Simulation summary

| formula | space group | system | functional | result | experiment |
|---|---|---|---|---|---|
| cubic Na2FeO4 (sodium ferrate) | No. 227 | - | PBE | volume 12.9 Å³/atom | - |
| triclinic mercury platinum iodide HgPt2I6 | No. 2 | treated as non-magnetic | r2SCAN+rVV10 | density 7.12 g/cm³; cohesive energy 2.57 eV/atom | - |
| LiMg2Be2B | R-3m | - | r²SCAN | shear modulus 37 GPa; Young's modulus 88 GPa | - |
| tetragonal TcP2O7 | No. 122 | - | r²SCAN | volume 12.4 Å³/atom | - |
| orthorhombic Ca2BN2(N3) | No. 47 | - | r²SCAN | volume 14.5 Å³/atom | - |
| hexagonal rhenium osmium nitride Re2Os2N | No. 194 | - | r²SCAN | calculated band gap 0.00 eV | - |
| rhombohedral cesium molybdenum chloride CsMoCl6 | No. 166 | - | r²SCAN | density 3.02 g/cm³ | - |
| Ni9O10 | C2/m | - | r2SCAN+U | formation energy -1.12 eV/atom | - |
| trigonal Rb2Ni4O8(CO3) | No. 156 | - | r2SCAN+rVV10 | density 3.66 g/cm³; cohesive energy 4.62 eV/atom; states at Fermi level 0.27 per eV per atom | - |
| trigonal intermetallic Mg11Bi8 | No. 164 | - | r2SCAN+rVV10 | formation energy -0.24 eV/atom | - |
| tetragonal intermetallic Li2Rh4ZnGa | No. 123 | - | r²SCAN | energy above competing phases 53 meV/atom | - |
| monoclinic Zr2Se3I | No. 11 | - | r2SCAN+rVV10 | density 5.50 g/cm³; energy above competing phases 40 meV/atom; cohesive energy 5.02 eV/atom; states at Fermi level 0.43 per eV per atom | - |
| Sr2FeTaO6 | I4/m | - | PBE | calculated least direct gap 0.98 eV | Sr2FeTaO6 (alloy, Pnma): band gap 2.08 eV (nanostructure, diffuse reflectance) |
| K4Mn3F12 | Cmmm | - | PBE | largest atomic moment 3.64 μB; magnetisation 0.00 T; lead of parallel spins over the best other order -34.3 meV per magnetic atom | - |
| trigonal potassium barium bismuth fluoride KBaBiF6 | No. 143 | - | HSE06 | calculated band gap 6.92 eV | - |
| rhombohedral gadolinium ytterbium thallium nitride Gd3Yb3Tl2N | No. 160 | - | r²SCAN | net magnetic moment 0.00 μB/atom | - |
| monoclinic NaLu2HF6 | No. 12 | - | r²SCAN | density 6.53 g/cm³; energy above competing phases 40 meV/atom; cohesive energy 5.33 eV/atom | - |
| Mg2Ni3O5 | R-3m | - | r²SCAN | density 5.54 g/cm³; cohesive energy 5.05 eV/atom | - |
| tetragonal titanium beryllium carbide TiBeC | No. 109 | - | r²SCAN | volume 8.6 Å³/atom | - |
| orthorhombic potassium gold telluride KAuTe | No. 51 | - | r²SCAN | volume 34.1 Å³/atom | KAuTe (P63/mmc): volume 30.36 Å³/atom (diffraction) |
| monoclinic K4GeO4 (potassium orthogermanate) | No. 15 | - | PBE | net magnetic moment 0.00 μB/atom | - |
| monoclinic potassium lithium sulfide KLi5S3 | No. 12 | - | PBE | volume 19.3 Å³/atom | - |
| cubic intermetallic TiMn | No. 221 | - | r²SCAN | bulk modulus 75 GPa | - |
| BiBO3 | R32 | - | r2SCAN+rVV10 | formation energy -1.98 eV/atom | - |